Crystal & Symmetry & System & expt. & Method & Remark & Result \\
\hline
Si6 Ti6 V1 W3 & P312, trigonal & - & - & PET-MAD-S 1.6 (machine-learned potential) & - & incompressibility 173 GPa \\
Co1 Ni1 Pd1 & P3m1, trigonal & - & - & revPBE & - & magnetization M 0.9 Bohr magnetons per atom \\
Ag1 Bi1 K2 Sb2 & P-4m2, tetragonal & - & - & PBEsol & - & lattice parameter a 4.903 Å; lattice parameter c 8.234 Å \\
Mo3 W2 & C2/m, monoclinic & (100) surface, 12.8 Å thick layer & - & PET-OMat-S (machine-learned potential) & - & surface energy 3.0 J m-2 \\
LiGaO2 & Pna21 & (010) surface, 9.6 Å film & bulk LiGaO2 (orthorhombic, Pna21): band gap 5.6 eV & HSE06@PBE & - & calculated minimum direct band gap 4.546 eV \\
SiO2 & I-4 & (110) surface, 18.8 Å film & SiO2 (amorphous): electron affinity 0.9 eV (300 K, approximate) & PBE0@PBE & - & electron affinity χ 3.5 eV \\
Ge3 La1 Rh1 & I4mm, tetragonal & (100) surface, 8.8 Å thick layer & bulk Ge3 La1 Rh1 (I4mm): band gap 0 eV (a metal, no gap) & r2SCAN & - & calculated E_gap 0.0 eV \\
C3 Hf4 N1 & R-3m, rhombohedral & B(C) defect (site 2 of 2), substitution level 1/12 & - & PBE & doubtful: it includes the strain energy of another functional's geometry & energy of substitution 1.0 eV \\
Br2 Cl1 La1 & Pm, monoclinic & - & - & r²SCAN+D3(BJ) & - & static ε_r 9 \\
Al1 As2 B1 & C2/m, monoclinic & - & - & LDA & - & density of electronic states g(E) within roughly 0.2 eV on either side of the Fermi level 0.118 states/eV per atom \\
S2 Sc2 Se1 & I-4m2, tetragonal & (100) surface, 7.5 Å thick layer & - & PBE0 & - & ionization potential (IP) 6.5 eV \\
Ge1 N8 Si3 Zr2 & Pm, monoclinic & - & - & PBE & - & electron effective mass 0.60 mₑ \\